Calculated properties

When SrPb2F6 (#71) is calculated with AM05, the volume is 16.7 Å³/atom. We ran r2SCAN+rVV10 on Fe2CoGe (#12) and found that its net moment is 1.80 μB/atom. Experimentally, Fe2CoGe (F-43m) has a saturation moment per atom of 1.25 μB (polycrystal, 5 K, SQUID magnetometry at 5 T). We ran DFT-PBEsol on HfRuCoZn (#216) and found that its energy of formation is -0.29 eV/atom. We ran DFT-HSE06 on ordered Ca0.8Ba0.2Te (#139) (fixed Ca4PbTe5 cell) and found that its computed smallest direct gap is 2.014 eV. When SrYIr4 (F-43m) is calculated with DFT-HSE06, the density of states within about 0.2 eV of the Fermi level is 0.694 states/eV per atom. When ScPtP (P-6m2) is calculated with PET-OMAD-S (machine-learned potential), the lowest optical phonon at the zone centre (negative if imaginary) is 24.05 cm⁻¹. We ran r2SCAN+rVV10 on In2GaF5 (I4mm) (+1% uniaxial strain along [110]) and found that its mean transverse strain is -0.396 %. When SrIrO6I (#149) is calculated with BLYP, the computed smallest direct gap is 0.405 eV.